Computed values

r²SCAN run on TaGa in P4/mmm finished: volume = 16 Å³ per atom
r²SCAN run on EuIn2Si2 in P4mm finished: largest spin moment on one atom = 6.521 μB
LDA run on Br2P2RuW in P-6m2, no. 187 finished: density of states within about 0.2 eV of the Fermi level = 1.202 states/eV per atom
SevenNet-0 (machine-learned potential) run on CoTaW2 in F-43m, no. 216 (remark: not the ground state) finished: shear modulus (Hill average) = 40.86 GPa, Young's modulus (Hill average) = 117.0 GPa, elastic constant C11 = 319.1 GPa, elastic constant C12 = 266.5 GPa, elastic constant C44 = 54.93 GPa, Poisson's ratio (Hill average) = 0.431
r²SCAN run on fcc K finished: density of states within about 0.2 eV of the Fermi level = 0.731 states/eV per atom, mean Fermi velocity = 8.646 10⁵ m/s, shear modulus (Hill average) = 1.21 GPa, Young's modulus (Hill average) = 3.26 GPa, elastic constant C11 = 3.96 GPa, elastic constant C12 = 3.31 GPa [experiment: K (bcc, Im-3m): Young's modulus = 3.6 GPa; K (phase not stated): shear modulus = 1.3 GPa (90 K, low reliability)]
AM05 run on ordered NbAs0.5P0.5 in Imm2, no. 44, -1% biaxial strain in the (001) plane (remark: doubtful) finished: density of states within about 0.2 eV of the Fermi level = 0.182 states/eV per atom
PBEsol run on S3SnSr in R3m, no. 160 finished: lattice constant a = 4.005 Å, lattice constant c = 25.24 Å, density = 4.298 g/cm³, mean distance to the nearest neighbour = 2.733 Å
PBE+D3(BJ) run on LaNaO6Sn2 in Pmm2, no. 25 (remark: doubtful) finished: hole mass (harmonic mean over directions) = 2.323 m_e
PBEsol run on ordered Ge0.75Si0.25 in P3m1, no. 156 finished: volume = 22 Å³ per atom
PBE run on Al10MoNi in P312, no. 149, -1.5% biaxial strain in the (0001) plane, other dimensions held finished: density of states within about 0.4 eV of the Fermi level = 0.489 states/eV per atom, energy relative to the unstrained cell = 5.377 meV/atom, mean in-plane stress, positive in tension = -3.835 GPa
PBE+D3(BJ) run on MoS4Ti in P2/m, no. 10, +3% biaxial strain in the (001) plane finished: longest distance from Ti to its first shell of neighbours = 2.430 Å, strain normal to the (001) plane = -1.273 %
MACE-MPA-0 (machine-learned potential) run on rock-salt OV finished: volume = 11 Å³ per atom [experiment: volume = 8.74 Å³/atom (diffraction)]
r2SCAN+D4 run on GaIn2SeTe2 in Immm, no. 71, at 2 GPa finished: density of states within about 0.2 eV of the Fermi level = 0.332 states/eV per atom
PET-OMat-S (machine-learned potential) run on Sn3SiC4 in P-43m, +0.5% biaxial strain in the (001) plane finished: volume = 15 Å³ per atom
r2SCAN+rVV10 run on CuInO2 in Pna21, no. 33 (remark: doubtful: it includes the strain energy of another functional's geometry) finished: energy of formation = -1.1 eV per atom
PET-OMat-S (machine-learned potential) run on AlAsNb2S4 in P-3m1, no. 164 finished: volume = 19 Å³ per atom
PBEsol run on Ge3Si2Sn in P3m1, no. 156 finished: lattice constant a = 4.047 Å, lattice constant c = 9.955 Å, density = 4.619 g/cm³, mean distance to the nearest neighbour = 2.431 Å, shortest distance from Ge to its first shell of neighbours = 2.382 Å, longest distance from Ge to its first shell of neighbours = 2.639 Å
PBEsol run on bcc Fe finished: lattice constant a = 2.786 Å, density = 8.581 g/cm³, mean distance to the nearest neighbour = 2.412 Å [experiment: a = 2.867 Å (bcc, 298 K, X-ray diffraction), density = 7.86 g/cm³ (bc cubic, 293 K)]
PET-OMat-S (machine-learned potential) run on Al2MoRh in P4/mmm, no. 123 finished: lowest optical phonon at the zone centre (negative if imaginary) = 53.23 cm⁻¹
PBE run on galena (PbS) in Fm-3m, +4.5% uniaxial strain along [110], other dimensions held (remark: without LO-TO splitting) finished: top optical phonon = 27 cm⁻¹ [experiment: unstrained PbS (Fm-3m): highest zone-centre phonon = 65.04 cm⁻¹ (300 K, zone-centre TO phonon)]
PBEsol run on 18H-SiC in P3m1 finished: lattice constant a = 3.084 Å, lattice constant c = 45.42 Å, density = 3.204 g/cm³, mean distance to the nearest neighbour = 1.888 Å, shortest distance from Si to another atom = 1.887 Å [experiment: a = 3.08, c = 47.85 Å (19H); SiC (phase not stated): density = 3.2 g/cm³ (fiber)]
PET-OMAD-S (machine-learned potential) run on BGa7P8 in Pm, no. 6, on the lattice of Ga7BAs8 finished: lowest optical phonon at the zone centre (negative if imaginary) = 87.16 cm⁻¹
PBE run on TiSnSSe3, sheet, +1% uniaxial strain along a shortest lattice vector finished: energy relative to the unstrained cell = 0.735 meV/atom, uniaxial stress, positive in tension = 0.594 N/m
PBE+U run on BaCr2Mo2O11 in R-3m, no. 166 finished: energy of formation = -2.1 eV per atom
PET-OMat-S (machine-learned potential) run on PdPtSi2 in P21, no. 4 finished: volume = 15 Å³ per atom
r²SCAN run on CFe4Hf2Sn in P4/mmm, no. 123 (remark: doubtful) finished: density of states within about 0.2 eV of the Fermi level = 0.073 states/eV per atom
PET-OMat-S (machine-learned potential) run on ordered In0.5Al0.5N in P3m1, no. 156, P3m1 order with 50% unlike pairs finished: volume = 13 Å³ per atom
r²SCAN run on Cu6TaTi in Pmm2, no. 25, +3.6% shear strain between [100] and [001] finished: mean distance to the nearest neighbour = 2.525 Å, shortest distance from Ti to its first shell of neighbours = 2.565 Å, longest distance from Ti to its first shell of neighbours = 2.753 Å
PET-OMat-S (machine-learned potential) run on Cu2Se2Tl in I4/mmm, no. 139, +3% uniaxial strain along [100] finished: energy relative to the unstrained cell = 2.938 meV/atom, uniaxial stress, positive in tension = 1.434 GPa
PBE run on F2HK in I4/mcm, no. 140, +1.5% uniaxial strain along [100], other dimensions held finished: mean electron mass = 0.57 electron masses
PBE run on Pb2S6VZr in P-3m1, no. 164 finished: calculated band gap = 0.0 eV
AM05 run on AgSbO2 in C2/m finished: energy of formation = -0.7 eV per atom